PBEsol predicts that antifluorite Li2Se (space group Fm-3m) has a lowest optical phonon at the zone centre (negative if imaginary) of 288.1 cm⁻¹, a mean electronic relative permittivity of 4.428, a long-wavelength refractive index (mean over directions) of 2.104 and a birefringence (extraordinary less ordinary index) of 0.000.
r²SCAN+D3(BJ) predicts that NbCl5 (space group I4/m) has a formation energy of -1.45 eV/atom. In experiments on NbCl5 (C2/m), the formation enthalpy is -797.7 kJ/mol (at 298 K).
HSE06@PBE predicts that rock-salt SrS (space group Fm-3m) has a theoretical band gap of 3.55 eV. When SrS (Fm-3m) is measured, the band gap is 4.3 eV (face-centred cubic).
PBE+D3(BJ) predicts that ordered Hg0.5Cd0.5S (space group P3m1) has a volume of 25.6 Å³/atom.
MACE-MPA-0 (machine-learned potential) predicts that Pb2SnSe4 (space group Ama2) has a bulk modulus of 23 GPa.
PBEsol gives Cs2NaInCl6 (space group Fm-3m) a shear modulus (Hill average) of 12.23 GPa, a Young's modulus (Hill average) of 31.00 GPa, an elastic constant C11 of 43.90 GPa, an elastic constant C12 of 11.32 GPa and an elastic constant C44 of 10.08 GPa.
GFN1-xTB (tight binding) gives β-Si3N4 (+1% biaxial strain in the (0001) plane) an energy relative to the unstrained cell of 2.879 meV/atom and a mean in-plane stress, positive in tension of 4.032 GPa.
GW (G0W0 from PBEsol) gives MgHfO3 (space group P4mm) (on the lattice of MgTiO3) a theoretical smallest direct gap of 3.904 eV.
LAK predicts that Au3PS4 (space group Pmn2_1) has an electron effective mass of 0.51 m_e.
MACE-MPA-0 (machine-learned potential) predicts that Fe3Mn (space group R-3m) has a volume of 11.4 Å³/atom.
PET-MAD-S 1.6 (machine-learned potential) predicts that Pd2Ni2AuIn5 (space group Pm) (-1% biaxial strain in the (001) plane) has a volume of 18.4 Å³/atom.
SevenNet-0 (machine-learned potential) predicts that Y3ScO6 (space group P3m1) has a formation energy of -3.48 eV/atom.
LDA (VWN) gives ZrMoS4 (space group P-6m2) (remark: doubtful) a density of states within about 0.2 eV of the Fermi level of 0.190 states/eV per atom.
rVV10 predicts that TiW2ZrSi4 (space group Pmm2) (on the lattice of TiW2TaSi4) has a theoretical band gap of 0.00 eV.
PBEsol gives LaHf2Zr (space group Pmm2) a density of 10.06 g/cm³, a mean distance to the nearest neighbour of 3.095 Å, a lattice constant a of 3.177 Å, a lattice constant b of 5.266 Å, a lattice constant c of 5.793 Å and a mean distance from the La site to its 12 nearest neighbours of 3.282 Å.
PBEsol predicts that FeRhPtAl (space group Pmmm) (+2% uniaxial strain along [010]) has a density of states within about 0.2 eV of the Fermi level of 0.817 states/eV per atom, a mean Fermi velocity of 2.818 10⁵ m/s, a spin polarisation near the Fermi level of -74.33 %, a largest spin moment on one atom of 2.998 μB, an energy relative to the unstrained cell of 2.758 meV/atom and a uniaxial stress, positive in tension of 3.514 GPa.